Boltzmann equation in r2SCAN run on BaH2 in Pnma finished: wave-like tunneling fraction of the lattice thermal conductivity at 300 K calculated with r2SCAN = 3.89 %, κ_ph anisotropy ratio (max/min, 300 K, r2SCAN-BTE) = 1.12, worst-direction phonon thermal conductivity k_ph at 300 K (Boltzmann transport, r2SCAN) = 5.18 W m-1 K-1, mean phonon Γ/ω (r2SCAN, 300 K) = 4.7 %, average lattice thermal conductivity at 300 K from the Boltzmann transport equation with r2SCAN = 5.45 W m-1 K-1
Boltzmann equation in r2SCAN run on Sr-åkermanite (Sr2MgSi2O7) in P-421m finished: wave-like tunneling fraction of the lattice thermal conductivity at 300 K calculated with r2SCAN = 17.08 %, κ_ph anisotropy ratio (max/min, 300 K, r2SCAN-BTE) = 1.41, worst-direction phonon thermal conductivity k_ph at 300 K (Boltzmann transport, r2SCAN) = 2.24 W m-1 K-1, mean phonon Γ/ω (r2SCAN, 300 K) = 2.9 %, average lattice thermal conductivity at 300 K from the Boltzmann transport equation with r2SCAN = 2.86 W m-1 K-1
Boltzmann equation in r2SCAN run on tetragonal AgHg₂InTe₄ in I-42m, No. 121 finished: wave-like tunneling fraction of the lattice thermal conductivity at 300 K calculated with r2SCAN = 9.14 %, mean phonon Γ/ω (r2SCAN, 300 K) = 6.1 %
Boltzmann equation in r2SCAN run on Sc2OSe2 in C2/m finished: wave-like tunneling fraction of the lattice thermal conductivity at 300 K calculated with r2SCAN = 3.15 %, κ_ph anisotropy ratio (max/min, 300 K, r2SCAN-BTE) = 2.50, worst-direction phonon thermal conductivity k_ph at 300 K (Boltzmann transport, r2SCAN) = 4.29 W m-1 K-1, mean phonon Γ/ω (r2SCAN, 300 K) = 1.4 %, average lattice thermal conductivity at 300 K from the Boltzmann transport equation with r2SCAN = 7.16 W m-1 K-1
Boltzmann equation in r2SCAN run on monoclinic MgBe₂Se₃ in Cc, No. 9 finished: wave-like tunneling fraction of the lattice thermal conductivity at 300 K calculated with r2SCAN = 0.97 %, κ_ph anisotropy ratio (max/min, 300 K, r2SCAN-BTE) = 1.06, worst-direction phonon thermal conductivity k_ph at 300 K (Boltzmann transport, r2SCAN) = 18.99 W m-1 K-1, mean phonon Γ/ω (r2SCAN, 300 K) = 0.6 %, average lattice thermal conductivity at 300 K from the Boltzmann transport equation with r2SCAN = 19.43 W m-1 K-1
Boltzmann equation in r2SCAN run on hexagonal LaTeF in P6₃/mmc, No. 194 finished: wave-like tunneling fraction of the lattice thermal conductivity at 300 K calculated with r2SCAN = 1.95 %, κ_ph anisotropy ratio (max/min, 300 K, r2SCAN-BTE) = 1.22, worst-direction phonon thermal conductivity k_ph at 300 K (Boltzmann transport, r2SCAN) = 4.34 W m-1 K-1, mean phonon Γ/ω (r2SCAN, 300 K) = 1.6 %, average lattice thermal conductivity at 300 K from the Boltzmann transport equation with r2SCAN = 4.66 W m-1 K-1
Boltzmann equation in r2SCAN run on Sr6HfO8 in Fm-3m finished: wave-like tunneling fraction of the lattice thermal conductivity at 300 K calculated with r2SCAN = 6.80 %, κ_ph anisotropy ratio (max/min, 300 K, r2SCAN-BTE) = 1.00, worst-direction phonon thermal conductivity k_ph at 300 K (Boltzmann transport, r2SCAN) = 4.83 W m-1 K-1, mean phonon Γ/ω (r2SCAN, 300 K) = 2.7 %, average lattice thermal conductivity at 300 K from the Boltzmann transport equation with r2SCAN = 4.83 W m-1 K-1
Boltzmann equation in r2SCAN run on triclinic Y₄Al₄O₁₁ in P1, No. 1 finished: wave-like tunneling fraction of the lattice thermal conductivity at 300 K calculated with r2SCAN = 7.30 %, κ_ph anisotropy ratio (max/min, 300 K, r2SCAN-BTE) = 1.41, worst-direction phonon thermal conductivity k_ph at 300 K (Boltzmann transport, r2SCAN) = 7.39 W m-1 K-1, mean phonon Γ/ω (r2SCAN, 300 K) = 1.7 %, average lattice thermal conductivity at 300 K from the Boltzmann transport equation with r2SCAN = 9.09 W m-1 K-1
Boltzmann equation in r2SCAN run on orthorhombic Mg₂ZnSeS₂ in Cmc2₁, No. 36 finished: wave-like tunneling fraction of the lattice thermal conductivity at 300 K calculated with r2SCAN = 1.31 %, κ_ph anisotropy ratio (max/min, 300 K, r2SCAN-BTE) = 1.24, worst-direction phonon thermal conductivity k_ph at 300 K (Boltzmann transport, r2SCAN) = 10.46 W m-1 K-1, mean phonon Γ/ω (r2SCAN, 300 K) = 1.0 %, average lattice thermal conductivity at 300 K from the Boltzmann transport equation with r2SCAN = 11.45 W m-1 K-1
Boltzmann equation in r2SCAN run on orthorhombic PrGaO₃ (praseodymium gallate) in Pnma, No. 62 finished: wave-like tunneling fraction of the lattice thermal conductivity at 300 K calculated with r2SCAN = 9.46 %, κ_ph anisotropy ratio (max/min, 300 K, r2SCAN-BTE) = 1.29, worst-direction phonon thermal conductivity k_ph at 300 K (Boltzmann transport, r2SCAN) = 5.08 W m-1 K-1, mean phonon Γ/ω (r2SCAN, 300 K) = 2.7 %, average lattice thermal conductivity at 300 K from the Boltzmann transport equation with r2SCAN = 5.81 W m-1 K-1
Boltzmann equation in r2SCAN run on cubic perovskite potassium zinc fluoride finished: wave-like tunneling fraction of the lattice thermal conductivity at 300 K calculated with r2SCAN = 12.7 %, κ_ph anisotropy ratio (max/min, 300 K, r2SCAN-BTE) = 1.00, worst-direction phonon thermal conductivity k_ph at 300 K (Boltzmann transport, r2SCAN) = 3.32 W m-1 K-1, mean phonon Γ/ω (r2SCAN, 300 K) = 6.1 %, average lattice thermal conductivity at 300 K from the Boltzmann transport equation with r2SCAN = 3.32 W m-1 K-1 [expt.: thermal conductivity 5.5 W/(m K) (295 K)]
Boltzmann equation in r2SCAN run on hexagonal SrAl(BO₃)F₂ in P-62c, No. 190 finished: wave-like tunneling fraction of the lattice thermal conductivity at 300 K calculated with r2SCAN = 18.6 %, κ_ph anisotropy ratio (max/min, 300 K, r2SCAN-BTE) = 1.15, worst-direction phonon thermal conductivity k_ph at 300 K (Boltzmann transport, r2SCAN) = 1.70 W m-1 K-1, mean phonon Γ/ω (r2SCAN, 300 K) = 4.7 %, average lattice thermal conductivity at 300 K from the Boltzmann transport equation with r2SCAN = 1.87 W m-1 K-1
Boltzmann equation in r2SCAN run on trigonal Mn₃Si₂Se₆ in P-31c, No. 163 finished: wave-like tunneling fraction of the lattice thermal conductivity at 300 K calculated with r2SCAN = 15.95 %, mean phonon Γ/ω (r2SCAN, 300 K) = 2.6 %
Boltzmann equation in r2SCAN run on orthorhombic CdTiO₃ (cadmium titanate) in Pna2₁, No. 33 finished: wave-like tunneling fraction of the lattice thermal conductivity at 300 K calculated with r2SCAN = 30.75 %, κ_ph anisotropy ratio (max/min, 300 K, r2SCAN-BTE) = 1.28, worst-direction phonon thermal conductivity k_ph at 300 K (Boltzmann transport, r2SCAN) = 2.87 W m-1 K-1, mean phonon Γ/ω (r2SCAN, 300 K) = 4.9 %, average lattice thermal conductivity at 300 K from the Boltzmann transport equation with r2SCAN = 3.33 W m-1 K-1
Boltzmann equation in r2SCAN run on h-yttrium indium oxide finished: wave-like tunneling fraction of the lattice thermal conductivity at 300 K calculated with r2SCAN = 4.37 %, κ_ph anisotropy ratio (max/min, 300 K, r2SCAN-BTE) = 1.10, worst-direction phonon thermal conductivity k_ph at 300 K (Boltzmann transport, r2SCAN) = 12.12 W m-1 K-1, mean phonon Γ/ω (r2SCAN, 300 K) = 1.8 %, average lattice thermal conductivity at 300 K from the Boltzmann transport equation with r2SCAN = 12.52 W m-1 K-1
Boltzmann equation in r2SCAN run on tetragonal Sc₂WO₆ in P4₂/mnm, No. 136 finished: wave-like tunneling fraction of the lattice thermal conductivity at 300 K calculated with r2SCAN = 6.18 %, κ_ph anisotropy ratio (max/min, 300 K, r2SCAN-BTE) = 1.10, worst-direction phonon thermal conductivity k_ph at 300 K (Boltzmann transport, r2SCAN) = 9.48 W m-1 K-1, mean phonon Γ/ω (r2SCAN, 300 K) = 2.3 %, average lattice thermal conductivity at 300 K from the Boltzmann transport equation with r2SCAN = 10.13 W m-1 K-1
Boltzmann equation in r2SCAN run on trigonal Cs₂PdC₂ in P-3m1, No. 164 finished: wave-like tunneling fraction of the lattice thermal conductivity at 300 K calculated with r2SCAN = 3.44 %, κ_ph anisotropy ratio (max/min, 300 K, r2SCAN-BTE) = 10.22, mean phonon Γ/ω (r2SCAN, 300 K) = 3.7 %, average lattice thermal conductivity at 300 K from the Boltzmann transport equation with r2SCAN = 4.67 W m-1 K-1
Boltzmann equation in r2SCAN run on orthorhombic Sr₂OSe in Pmmn, No. 59 finished: wave-like tunneling fraction of the lattice thermal conductivity at 300 K calculated with r2SCAN = 4.16 %, κ_ph anisotropy ratio (max/min, 300 K, r2SCAN-BTE) = 1.47, worst-direction phonon thermal conductivity k_ph at 300 K (Boltzmann transport, r2SCAN) = 3.03 W m-1 K-1, mean phonon Γ/ω (r2SCAN, 300 K) = 2.1 %, average lattice thermal conductivity at 300 K from the Boltzmann transport equation with r2SCAN = 3.70 W m-1 K-1
Boltzmann equation in r2SCAN run on tetragonal SrMnSbF in P4/nmm, No. 129 finished: wave-like tunneling fraction of the lattice thermal conductivity at 300 K calculated with r2SCAN = 2.31 %, mean phonon Γ/ω (r2SCAN, 300 K) = 1.8 %
Boltzmann equation in r2SCAN run on wurtzite-kesterite copper zinc silicon sulfide finished: wave-like tunneling fraction of the lattice thermal conductivity at 300 K calculated with r2SCAN = 2.47 %, κ_ph anisotropy ratio (max/min, 300 K, r2SCAN-BTE) = 1.17, worst-direction phonon thermal conductivity k_ph at 300 K (Boltzmann transport, r2SCAN) = 5.77 W m-1 K-1, mean phonon Γ/ω (r2SCAN, 300 K) = 2.6 %, average lattice thermal conductivity at 300 K from the Boltzmann transport equation with r2SCAN = 6.14 W m-1 K-1
Boltzmann equation in r2SCAN run on monoclinic YAl₃N₄ in Cm, No. 8 finished: wave-like tunneling fraction of the lattice thermal conductivity at 300 K calculated with r2SCAN = 0.44 %, κ_ph anisotropy ratio (max/min, 300 K, r2SCAN-BTE) = 2.26, worst-direction phonon thermal conductivity k_ph at 300 K (Boltzmann transport, r2SCAN) = 19.60 W m-1 K-1, mean phonon Γ/ω (r2SCAN, 300 K) = 0.6 %, average lattice thermal conductivity at 300 K from the Boltzmann transport equation with r2SCAN = 29.34 W m-1 K-1
Boltzmann equation in r2SCAN run on wolframite InTaO4 in P2/c finished: wave-like tunneling fraction of the lattice thermal conductivity at 300 K calculated with r2SCAN = 2.60 %, κ_ph anisotropy ratio (max/min, 300 K, r2SCAN-BTE) = 1.68, worst-direction phonon thermal conductivity k_ph at 300 K (Boltzmann transport, r2SCAN) = 9.54 W m-1 K-1, mean phonon Γ/ω (r2SCAN, 300 K) = 1.4 %, average lattice thermal conductivity at 300 K from the Boltzmann transport equation with r2SCAN = 12.76 W m-1 K-1
Boltzmann equation in r2SCAN run on trigonal LuFe₂ScO₆ in P3, No. 143 finished: wave-like tunneling fraction of the lattice thermal conductivity at 300 K calculated with r2SCAN = 9.42 %, mean phonon Γ/ω (r2SCAN, 300 K) = 2.0 %
Boltzmann equation in r2SCAN run on CuZn2InSe4 in I-42m finished: wave-like tunneling fraction of the lattice thermal conductivity at 300 K calculated with r2SCAN = 1.75 %, κ_ph anisotropy ratio (max/min, 300 K, r2SCAN-BTE) = 1.00, worst-direction phonon thermal conductivity k_ph at 300 K (Boltzmann transport, r2SCAN) = 8.23 W m-1 K-1, mean phonon Γ/ω (r2SCAN, 300 K) = 1.8 %, average lattice thermal conductivity at 300 K from the Boltzmann transport equation with r2SCAN = 8.24 W m-1 K-1